First-principles data

compound, symmetry, system, expt., theory, remark, result
Pt₂Ge₂TeS, No. 4, -, -, DFT-PBEsol, without LO-TO splitting, highest optical phonon frequency at Γ 297 cm^-1
SnSi3, Cmcm, -1% biaxial strain in the (001) plane, -, PET-OMAD-S (machine-learned potential), -, cell volume per atom 23 Å³ per atom
LiZrPtIn, No. 216, "+2% equibiaxial strain in (001), other strain components zero", -, MACE-MPA-0 (machine-learned potential), -, strain energy E_s 11.66 meV/atom; mean in-plane stress σ_∥ (positive = tensile) 5.085 GPa
Cd₂MgSTe₂, No. 119, -, -, DFT-PBEsol, -, cell volume per atom 30 Å³ per atom
Rh₃Cu, No. 123, -, -, PET-OMAD-S (machine-learned potential), without LO-TO splitting, highest optical phonon frequency at Γ 254 cm^-1
SrMgO2, P4/nmm, -, -, DFT (r2SCAN), without LO-TO splitting, highest optical phonon frequency at Γ 631 cm^-1
Se₄O₉, No. 148, -, -, MACE-MPA-0+D3(BJ) (machine-learned potential), -, cell volume per atom 13 Å³ per atom
LuC₃O₆H₃, No. 160, -, -, DD-RSH-CAM, -, calculated E_g^dir 8.262 eV
Hf₃NbPd₈, No. 71, -, -, DFT (r2SCAN), -, density of states within about 0.4 eV of the Fermi energy 0.480 states/eV per atom
ZrNi₂Si₂, No. 139, under an applied pressure of 10 GPa, -, DFT (r2SCAN), -, density of states within about 0.2 eV of the Fermi energy 0.541 states/eV per atom
rock salt InAs, No. 225, +1% equibiaxial strain in (001), unstrained InAs (F-43m): volume 27.79 Å³/atom (diffraction), PET-OMat-S (machine-learned potential), -, cell volume per atom 24 Å³ per atom
YCuInAl4, P4/mmm, -, -, SevenNet-l3i5 (machine-learned potential), -, G_H 25.33 GPa; VRH-averaged elastic modulus E 68.84 GPa; single-crystal elastic constant C11 117.3 GPa; single-crystal elastic constant C12 62.39 GPa; single-crystal elastic constant C13 64.83 GPa; single-crystal elastic constant C33 111.3 GPa
rocksaline MgMoN₂, -, +1% axial strain in the [0001] direction, "unstrained MgMoN2 (P63/mmc): volume 9.68 Å³/atom (298 K, diffraction)", hybrid DFT (HSE06), -, cell volume per atom 10 Å³ per atom
ScZnGaAl, No. 47, -, -, AM05, -, cell volume per atom 16 Å³ per atom
RbKTe₅, No. 8, -, -, DFT (r2SCAN), -, cell volume per atom 39 Å³ per atom
NaKH₂, No. 160, -, -, MS2, -, enthalpy of formation -0.2 eV/atom
RhAuCu₄, No. 216, -, -, LAK, -, enthalpy of formation 0.0 eV/atom
Cs₃AuCl₂, No. 139, -, -, rev-vdW-DF2, -, Debye characteristic temperature from elastic data 114.4 K
ZnWO4, I41/a, -, "ZnWO4 (wolframite, P2/c): highest zone-centre phonon 906.9 cm⁻¹ (highest Raman-active mode (Ag); infrared modes not listed, Raman spectroscopy)", DFT (r2SCAN), without LO-TO splitting, highest optical phonon frequency at Γ 900 cm^-1
Al2B6N5P3, P3m1, -, -, PET-OMat-S (machine-learned potential), -, enthalpy of formation -0.5 eV/atom
AlB2-type TiB₂, -, -, resistivity 9 μΩ cm (C32 hexagonal), DFT-PBEsol, doubtful: two programs disagree under PBEsol, electrical resistivity at 300 K 6 uOhm cm
Hf3Co2Cu, P4/mmm, -, -, MS-PBEl, -, density of states within about 0.2 eV of the Fermi energy 0.876 states/eV per atom
Y₆InBiCO, No. 216, -, -, DFT (LDA), -, density of states within about 0.4 eV of the Fermi energy 0.591 states/eV per atom; Y₆InBiO₂–Y₆InBiC₂ mixing energy (Fm3̄m endmembers as reference) -23.08 meV/atom
W2GeP, P4mm, -, -, PET-OMAD-S (machine-learned potential), -, lowest q = 0 optical phonon frequency ν_opt (minus sign if imaginary) 134.1 cm^-1
Li₉NS₃, No. 221, -, -, DFT (LDA), -, calculated electronic band gap 2.5 eV
Ni₃Sn, No. 194, -, formation enthalpy -97.3 kJ/mol (298 K), RPA@r2SCAN, -, enthalpy of formation -0.2 eV/atom
LaGa2Ge2, P-3m1, -, -, r2SCAN+SOC, -, calculated electronic band gap 0.0 eV
LuRuZn2, I4/mmm, -, -, PET-OMAD-S (machine-learned potential), -, cell volume per atom 16 Å³ per atom
In₂Al₄P₅Bi, No. 156, -, -, hybrid DFT (HSE06), doubtful: it includes the strain energy of another functional's geometry, enthalpy of formation -0.4 eV/atom
V₂Fe, No. 63, in the unit cell of Ti₂Fe, -, DFT-PBEsol, -, lowest q = 0 optical phonon frequency ν_opt (minus sign if imaginary) 112.4 cm^-1
YRh₂Sn, No. 139, +1.5% [110]/[001] shear strain, -, DFT-PBEsol, -, calculated electronic band gap 0.0 eV
BaSr₂Ca₂O₅, No. 12, -, -, SevenNet-0 (machine-learned potential), -, cell volume per atom 17 Å³ per atom